When HfSeTe in P2/m (-2.4% axial strain in the [100] direction) is calculated with vdW-DF-cx, the volume is 26.5 Å^3/atom. When Fe3CoPd2 in P3m1 is calculated with MS2 (remark: doubtful: it includes the strain energy of another functional's geometry), the heat of formation is 0.08 eV atom⁻¹. When L10 NiFe (-0.5% (001) biaxial strain) is calculated with DFT-r2SCAN, the D(E) averaged from about 0.2 eV below to about 0.2 eV above EF is 0.580 states/eV per atom, the mean Fermi velocity ⟨vF⟩ is 5.402 10⁵ m/s, the spin polarization near EF is -55.94 %, the largest local spin magnetic moment μ_spin is 2.902 μB, the strain energy Es is 0.376 meV/atom and the average of the two in-plane principal stresses (tension taken as positive) is -1.523 GPa. Experimentally, unstrained NiFe (alloy, Fm-3m) has an ordered moment of 2.6 μB (for Fe, neutron diffuse scattering). We ran DFT-PBEsol on hexagonal diamond Sn in P63/mmc and found that its B0 is 43 GPa. In experiments on Sn (I41/amd), the bulk modulus is 52 GPa.